| formula | symmetry | case | theory | remark | result | expt. |
|---|---|---|---|---|---|---|
| vacancy-ordered double perovskite Rb2SeBr6 | Fm-3m | -2.4% uniaxial strain along [111] | PBEsol | doubtful | hole mass (harmonic mean over directions) 1.039 m_e | - |
| IrCo2Cu2Al | Imm2 | - | HSE06 | doubtful; without LO-TO splitting | top optical phonon 339 cm⁻¹ | - |
| Hf2S3Se | C2/m | - | PET-MAD-S 1.6+D3(BJ) (machine-learned potential) | without LO-TO splitting | top optical phonon 318 cm⁻¹ | - |
| C3H9ClSi | P21/m | at 2 GPa | r2SCAN+D3(BJ)-ATM | - | mean electron mass 1.05 electron masses | - |
| LaNiSn | P-62m | - | PBEsol | - | energy of formation -0.68 eV per atom | - |
| AlP | P63/mmc | - | SG4 | - | density of states within about 0.2 eV of the Fermi level 0.175 states/eV per atom; mean Fermi velocity 4.414 10⁵ m/s | - |
| Ba2AlSiP | P21/m | - | r²SCAN | - | mean distance from the Si site to its 2 nearest neighbours 2.524 Å | - |
| K2Li2HfTe4 | C2/m | - | AM05 | doubtful | hole mass (harmonic mean over directions) 0.343 m_e | - |
| lithium cyanamide | I4/mmm | +1% biaxial strain in the (001) plane, other dimensions held | LDA | without LO-TO splitting | top optical phonon 2085 cm⁻¹ | unstrained Li2CN2 (I4/mmm): highest zone-centre phonon 2035 cm⁻¹ (powder, diffuse-reflectance FTIR) |
| MnCoPd2Ni2 | P2/m | -1.5% uniaxial strain along [010] | r²SCAN | - | calculated band gap 0.00 eV | - |
| CoRhAl | F-43m | - | PBEsol | - | volume 15.1 Å³ per atom | - |
| KNaBeGeBr6 | R3 | - | revM06 | - | calculated band gap 6.13 eV | - |
| C7H13Cl2N | P212121 | at 2 GPa | r2SCAN+D3(BJ)-ATM | - | calculated band gap 5.43 eV | - |
| KGdO2 | R-3m | - | PBEsol | - | volume 16.3 Å³ per atom | - |
| RuPdAs | F-43m | - | PBEsol | without LO-TO splitting | top optical phonon 249 cm⁻¹ | - |
| C4Cl4S3 | P-1 | -1.5% biaxial strain in the (001) plane | r2SCAN+D3(BJ) | - | energy relative to the unstrained cell 0.771 meV/atom; mean in-plane stress, positive in tension -0.409 GPa | - |
| potassium aluminate | Pbca | -0.8% biaxial strain in the (001) plane | LDA | - | mean electron mass 0.44 electron masses | - |
| Ca2ZnTe3 | Immm | - | PBEsol | - | hole mass (harmonic mean over directions) 0.252 m_e; shear modulus (Hill average) 12.56 GPa; Young's modulus (Hill average) 34.45 GPa; Poisson's ratio (Hill average) 0.371; longitudinal speed of sound in a polycrystal 3.466 km/s | - |
| YNbN2 | P3m1 | P3m1 order with 12% unlike pairs | MACE-MPA-0 (machine-learned potential) | - | energy of formation -1.29 eV per atom | - |
| PbCd2STe2 | Imm2 | - | mBEEF | doubtful: it includes the strain energy of another functional's geometry | energy of formation -0.48 eV per atom | - |
| HfNi5As | P4/mmm | - | MS2 | doubtful: it includes the strain energy of another functional's geometry | energy of formation -0.35 eV per atom | - |
| PdTeO3 | P21/m | +2% biaxial strain in the (001) plane, other dimensions held | HSE06 | - | onset of strong absorption (10 per μm) 3.359 eV; reflectance at 589 nm 16.11 %; refractive index at 589 nm 2.341; extinction coefficient at 589 nm 0.000; refractive index at 193 nm 2.004; extinction coefficient at 193 nm 1.130 | - |
| MnFe4Pt15 | P4/mmm | - | r²SCAN | - | density of states within about 0.4 eV of the Fermi level 0.746 states/eV per atom; spin polarisation near the Fermi level -21.51 %; largest spin moment on one atom 4.081 μB | - |
| Ni5Li2Sn | I4/mmm | - | PBEsol | - | bulk modulus 116 GPa | - |